{"formula": "B5O10TlZn(11-1) slab", "sg": "P21/c", "xc": "r²SCAN", "VBM depth below vacuum [eV]": 7.00}
{"formula": "Os2PTb(001) slab", "sg": "P21/c", "xc": "r²SCAN", "E_surf [J m-2]": 1.65}
{"formula": "HgTaTiW3", "sg": "P4/nmm", "xc": "r²SCAN", "modulus of rigidity [GPa]": 83, "E-modulus [GPa]": 215}
{"formula": "ordered LiSr0.75Ca0.25Ga0.75Al0.25N2", "sg": "P-1", "xc": "r²SCAN+U, at the ground state's structure", "estimated E_C − E_5d(Ce³⁺) [eV]": 0.71}
{"formula": "Li10MgO16P4", "sg": "Pm", "xc": "a hybrid's calculation of manganese's light (HSE06 ΔSCF on r²SCAN+U's structure, scaled to measurement)", "E_em(Mn²⁺) [eV]": 2.31}
{"formula": "BCuS2", "sg": "Pmc21", "xc": "r²SCAN+rVV10", "net magnetization [Bohr magnetons per atom]": 0.00}
{"formula": "F4K2OTe", "sg": "Cmcm", "xc": "r²SCAN+rVV10", "density [g/cm³]": 3.68, "energy above the convex hull of competing phases [meV/atom]": 10, "cohesive energy (E_coh) [eV atom⁻¹]": 3.83}
{"formula": "La17GdO24ICl5", "sg": "P1", "xc": "r²SCAN", "modulus of rigidity [GPa]": 21, "E-modulus [GPa]": 56}
{"formula": "Li2NaO4V", "sg": "I-42m", "xc": "r²SCAN+U", "bulk modulus [GPa]": 56}
{"formula": "ZrTi3N4", "sg": "Pm-3m", "case": "neutral N vacancy", "xc": "r²SCAN", "net magnetic moment of the vacancy supercell relative to the pristine supercell [μB]": 0.00}
{"formula": "O6Pb2Zr", "sg": "Pbcn", "case": "neutral O vacancy", "xc": "r²SCAN", "net magnetic moment of the vacancy supercell relative to the pristine supercell [μB]": 0.00}
{"formula": "Hf2Hg3N", "sg": "P-3m1", "xc": "r²SCAN", "density [g/cm³]": 14.48, "energy above the convex hull of competing phases [meV/atom]": 73, "cohesive energy (E_coh) [eV atom⁻¹]": 3.79, "density of states at the Fermi energy [per eV per atom]": 0.50}
{"formula": "SiW(110) slab", "sg": "P4/nmm", "xc": "r²SCAN", "E_surf [J m-2]": 2.47}
{"formula": "Si2ZnZr2", "sg": "Pmmn", "xc": "r²SCAN", "calculated energy band gap [eV]": 0.00}
{"formula": "ZnTaReON3", "sg": "P-4m2", "xc": "r²SCAN", "modulus of rigidity [GPa]": 102, "E-modulus [GPa]": 265}
{"formula": "GeNiZr4", "sg": "I422", "xc": "GGA-PBEsol", "density [g/cm³]": 7.38, "energy above the convex hull of competing phases [meV/atom]": 44, "density of states at the Fermi energy [per eV per atom]": 1.14}